| formula | symmetry | method | result | expt. |
|---|---|---|---|---|
| PbSb2O6-type SrSb2O6 | P-31m | r2SCAN | calculated E<sub>gap</sub> 3.68 eV | band gap = 5.0 eV (powder, optical) |
| B<sub>4</sub>La<sub>2</sub>Rh<sub>5</sub> (010) | Fmmm | r2SCAN | work function Φ 2.71 eV | - |
| O<sub>7</sub>SnV<sub>2</sub> | Pa-3 | r2SCAN | cell volume per atom 16.9 Å3/atom | - |
| rutile O<sub>2</sub>Ti | - | r2SCAN | bulk modulus B<sub>0</sub> 235 GPa | bulk modulus = 211.5 GPa (rutile, adiabatic) |
| La3Nb8O24 | C2/m | r2SCAN | heat of formation -3.15 eV per atom | - |
| AsS<sub>4</sub>Sc | P-1 | DD-r2SCANH with spin-orbit coupling | calculated E<sub>gap</sub> 2.48 eV | - |
| Cs<sub>2</sub>Li<sub>2</sub>O<sub>4</sub>Si | P-1 | HSE06 | calculated direct band gap 5.68 eV; calculated fundamental gap including spin–orbit effects 5.53 eV | - |
| Cu<sub>3</sub>SiTe<sub>4</sub> | I-42m | r2SCAN+rVV10 | heat of formation -0.12 eV per atom | - |
| La<sub>2</sub>MgO<sub>4</sub> | Cmce | HSE06 | calculated direct band gap 4.85 eV; ρ<sub>calc</sub> 6.34 g cm⁻³; formation energy with respect to competing phases 58 meV/atom | - |
| Zr3P | Cmcm | r2SCAN | ρ<sub>calc</sub> 6.32 g cm⁻³; atomization energy per atom 6.03 eV per atom; total density of states (TDOS) at E<sub>F</sub> 0.746 per eV per atom | - |
| SiW<sub>2</sub> | Fddd | r2SCAN | magnetic moment per atom 0.00 μB per atom | - |
| AsN<sub>2</sub>U<sub>2</sub> | P-3m1 | r2SCAN | magnetic moment per atom 0.60 μB per atom | - |